Computed values

We ran r2SCAN+rVV10 on Bi2Se2SnTe2 in R3m, No. 160 (+1.6% (0001) biaxial strain) and found that its average volume per atom is 31.6 Å³ per atom.
We ran SCAN on Al3Hf2Ta2 in P6/mmm, No. 191 and found that its average volume per atom is 17.3 Å³ per atom.
When HfO8TiZr2 in P-42m, No. 111 (+0.5% (100) biaxial strain) is calculated with DFT-r2SCAN, the average volume per atom is 10.9 Å³ per atom.
We ran DFT (LDA) on Cd4SSe2Te in R3m, No. 160 (-2% (10-10) biaxial strain) and found that its average volume per atom is 27.6 Å³ per atom.
Measurements on OSr (Fm-3m) find a volume of 17.18 Å³/atom (diffraction). When B1 OSr is calculated with AFQMC, the average volume per atom is 17.1 Å³ per atom.
We ran DFT-r2SCAN on Al4Ge in I4/m and found that its average volume per atom is 16.3 Å³ per atom.
When FrK4Br5 in Immm (+3.6% uniaxial strain along [010]) is calculated with PET-MAD-S 1.6+D3(BJ) (machine-learned potential), the average volume per atom is 39.8 Å³ per atom.
As measured, unstrained BaO3Ru (R-3m) has a volume of 13.78 Å³/atom (diffraction). We ran DFT-HSE06 on 9R-BaO3Ru in R-3m, No. 166 ([11-20] axis strained uniaxially by -3.6%) and found that its average volume per atom is 13.4 Å³ per atom.
When BPt3 in P6_322, No. 182 is calculated with PET-OMAD-S (machine-learned potential), the average volume per atom is 13.5 Å³ per atom.
We ran SevenNet-l3i5 (machine-learned potential) on Al4GaN3P2 in C2, No. 5 and found that its average volume per atom is 13.9 Å³ per atom.
We ran DFT-r2SCAN on PtCdAg2 in P-6m2 and found that its average volume per atom is 17.2 Å³ per atom.
We ran DFT-PBEsol on VPdSb in F-43m (at 2.5 GPa) and found that its average volume per atom is 18.6 Å³ per atom.
When C2Sr (I4/mmm) is measured, the volume is 19.09 Å³/atom (diffraction). When C2Sr in P4_2/mnm, No. 136 is calculated with r2SCAN+rVV10, the average volume per atom is 20.4 Å³ per atom.
When GeSi3 in P-4m2, No. 115 (-0.75% (001) biaxial strain) is calculated with optPBE-vdW, the average volume per atom is 21.1 Å³ per atom.
When CaNiCN in P4/nmm is calculated with SCAN, the average volume per atom is 11.0 Å³ per atom.
In experiments on S2Si (I-42d), the volume is 21.34 Å³/atom (diffraction). We ran DFT-HSE06 on S2Si in P6_322, No. 182 and found that its average volume per atom is 28.0 Å³ per atom.
When Al2Se5 in I4/m (-2% uniaxial strain along [100]) is calculated with AM05, the average volume per atom is 23.9 Å³ per atom.
We ran DFT-HSE06 on Ge3Si7 in R3m, No. 160 (+1.5% (0001) biaxial strain) and found that its average volume per atom is 21.4 Å³ per atom.
We ran DFT-r2SCAN on Al6As5Sb in P-4m2, No. 115 (P = 3 GPa) and found that its average volume per atom is 23.0 Å³ per atom.
When Cu5Sc in P6/mmm, No. 191 is calculated with DFT-r2SCAN, the average volume per atom is 13.7 Å³ per atom.
We ran HSE12s on GeSi in Iba2, No. 45 and found that its average volume per atom is 19.4 Å³ per atom.
We ran DFT-PBEsol on CdPt in P4/nmm, No. 129 and found that its average volume per atom is 17.1 Å³ per atom.
When AgAuGaY in Imm2, No. 44 is calculated with DFT-r2SCAN, the average volume per atom is 19.5 Å³ per atom.
When Pt5Se6Te4 in P3m1, No. 156 ([11-20] axis strained uniaxially by +0.75%) is calculated with HSE06+D3(BJ), the average volume per atom is 20.6 Å³ per atom.